DFT results

compound; symmetry; system; functional; remark; top optical phonon [cm⁻¹]; experimental value
tetragonal MgHf2Rh; P4mm; at 6 GPa; CHGNet 0.3.0 (machine-learned potential); without LO-TO splitting; 257; -
tetragonal Cs2PbCl2At2; I4/mmm; at 1.5 GPa; DFT-LDA; without LO-TO splitting; 175; -
BaPdCdGa; R3m; +1% uniaxial strain along [0001]; PET-OMAD-S (machine-learned potential); without LO-TO splitting; 177; -
tetragonal In4As2PSb; I-4; -; GFN1-xTB (tight binding); without LO-TO splitting; 317; -
Mo2ZrS3Te3; P3m1; -; rVV10; without LO-TO splitting; 343; -
tetragonal Cs2PoI6; I4/m; +1.5% biaxial strain in the (001) plane; DFT (PBEsol); without LO-TO splitting; 141; -
tetragonal ZrGeO4; I-4m2; -; DFT (PBEsol); without LO-TO splitting; 714; ZrGeO4 (I41/a): highest zone-centre phonon 802 cm⁻¹ (powder, Raman spectroscopy)
trigonal Ga3PSb2; P3m1; +1.5% shear strain between [0001] and [11-20]; PET-OMat-S (machine-learned potential); without LO-TO splitting; 325; -
trigonal BaMgPd2Al2; P-3m1; -; DFT (PBEsol); without LO-TO splitting; 311; -
tetragonal Y3NiAg2; P4/mmm; -; MACE-MPA-0 (machine-learned potential); without LO-TO splitting; 144; -
inverse Heusler Ti2CoAl; -; -; DFT-LDA; without LO-TO splitting; 348; -
tetragonal Y4AgAl3; I4/mmm; -; DFT (PBEsol); without LO-TO splitting; 266; -
W2HfSi2C5; P3m1; -; r2SCAN meta-GGA; without LO-TO splitting; 836; -
MoTiCN; P2/m; -; PET-OMat-S (machine-learned potential); without LO-TO splitting; 659; -
hexagonal Gd2O2S; P-3m1; -; SevenNet-0 (machine-learned potential); without LO-TO splitting; 414; -
Ag2InAlS2Se2; P1; -; HSE06 hybrid DFT; without LO-TO splitting; 423; -
L12 AlCu3; -; at 3 GPa; r2SCAN meta-GGA; without LO-TO splitting; 316; -
wolframite-type MgMoO4; -; -; PET-OMAD-S (machine-learned potential); without LO-TO splitting; 874; -
tetragonal Ti4CuAg; P4/mmm; on the lattice of Ti4AuAg; r2SCAN meta-GGA; without LO-TO splitting; 276; -
trigonal Mg2Zn2S3Te; P3m1; at 6 GPa; DFT (PBEsol); without LO-TO splitting; 434; -
tetragonal NaKPdH2; I4mm; -; DFT (PBEsol); without LO-TO splitting; 1748; -
cubic Nb2CrMn; Fm-3m; -1% uniaxial strain along [001]; HSE06 hybrid DFT; without LO-TO splitting; 287; -
tetragonal Tl4H3F; I4/mmm; on the lattice of K4H3F; DFT (PBEsol); without LO-TO splitting; 372; -
monoclinic Sr5MgS6; C2/m; -2.4% uniaxial strain along [010]; r2SCAN meta-GGA; without LO-TO splitting; 271; -